First-principles data

Q: What does r2SCAN give for orthorhombic ScAlSn (Cmcm, orthorhombic)?
A: The theoretical band gap is 0.00 eV.

Task: estimate the PET-MAD-S 1.6 (machine-learned potential) result for tetragonal Sr4MgS5 (I4/mmm, tetragonal) (remark: without LO-TO splitting).
Answer: highest Γ-point phonon frequency 356 cm⁻¹

Task: estimate the PBEsol result for trigonal ordered In0.125Al0.875N (P3m1, trigonal) (with the lattice vectors of GaAl7N8).
Answer: theoretical band gap 1.54 eV

Q: What does HSE06 give for monoclinic InGaAlN3 (Cm, monoclinic) ((010) in-plane biaxial strain of +1.6%, no out-of-plane cell relaxation)?
A: The theoretical band gap is 2.18 eV.

Q: What does B3LYP give for cubic SrZrRhAl (F-43m, cubic)?
A: The theoretical band gap is 1.33 eV.

Q: What does HSE06 give for tetragonal FeSi2 (iron disilicide) (P4_2/mnm, tetragonal)?
A: The min. optical phonon freq. at Γ (imag. as negative) is 150.5 cm⁻¹.

Q: What does r2SCAN give for hexagonal RbKNaAs (P6_3mc, hexagonal) (with the lattice vectors of RbKNaSb) (remark: without LO-TO splitting)?
A: The highest Γ-point phonon frequency is 123 cm⁻¹.

Task: estimate the rSCAN result for trigonal Sr2CaO3 (P-3m1, trigonal) (biaxial ε∥ = -1%, (0001) plane).
Answer: E(ε) − E(0) 2.147 meV per atom and mean in-plane normal stress in the tension-positive convention -2.055 GPa

Q: What does optB88-vdW give for trigonal Pd2Tl3 (P-3m1, trigonal) ((10-10) in-plane biaxial strain of -2.4%, no out-of-plane cell relaxation)?
A: The electronic DOS in a window of about ±0.2 eV centered on the Fermi energy is 0.285 states/eV per atom.

Q: What does PET-OMat-S+D3(BJ) (machine-learned potential) give for orthorhombic SbNS2Cl6 (Immm, orthorhombic) (at 1 GPa)?
A: The V/N is 23.9 Å3/atom.
As measured, SbNS2Cl6 (Immm) at ambient pressure has a volume of 26.22 Å³/atom (diffraction).

Task: estimate the optB86b-vdW result for LuOsSi3 (I4mm).
Answer: V/N 16.9 Å3/atom

Task: estimate the revTPSS result for orthorhombic Ti2TaGe2Si4 (C222, orthorhombic).
Answer: V/N 14.3 Å3/atom

Q: What does B3PW91 give for MgCdZn2O4 (P3m1)?
A: The theoretical smallest direct gap is 2.181 eV.

Task: estimate the HSE06+D3 result for beta-indium(II) selenide (+1% uniaxial deformation along [1-100]).
Answer: V/N 30.4 Å3/atom

Task: estimate the LDA result for monoclinic Mg2Ge4TeS2Se3 (Cm, monoclinic).
Answer: theoretical band gap 0.43 eV

Task: estimate the LDA result for hexagonal NaBrF2 (P6_3/mmc, hexagonal) (with the lattice vectors of NaClF2).
Answer: theoretical smallest direct gap 1.104 eV

Q: What does r2SCAN give for monoclinic SrO2 (strontium dioxide) (C2/c, monoclinic)?
A: The theoretical band gap is 3.59 eV.

Q: What does r2SCAN give for LiMg2AlSe4 (I-4)?
A: The CBM effective mass is 0.23 m_e.

Task: estimate the PET-OMat-S+D3(BJ) (machine-learned potential) result for B1 zinc monoxide.
Answer: directionally averaged lattice thermal conductivity κL at room temperature 8.343 W/mK and isotopically pure lattice thermal conductivity κ_pure at room temperature, averaged over x, y and z 8.434 W/mK
Experimentally, ZnO (P63mc) has a thermal conductivity of 0.6 W/(cm K).

Q: What does HSE06 give for tetragonal Y4Fe4BC3 (I4mm, tetragonal)?
A: The electronic DOS in a window of about ±0.4 eV centered on the Fermi energy is 0.412 states/eV per atom and the alloy formation enthalpy from the P4/nmm parent compounds YFeB and YFeC is 42.98 meV per atom.

Q: What does r²SCAN+rVV10 give for CoC2N2S2 (C2/m) (at 2 GPa)?
A: The total magnetic moment per atom is 0.43 Bohr magnetons per atom.

Q: What does HSEsol give for Cd4STe3 (R3m)?
A: The theoretical smallest direct gap is 1.002 eV.

Task: estimate the PBEsol result for hexagonal Y3ZnGa3Ge2 (P-62m, hexagonal).
Answer: compression modulus 83 GPa

Task: estimate the r2SCAN result for hexagonal TiPtAl (P6_3/mmc, hexagonal).
Answer: ΔEf -0.99 eV atom⁻¹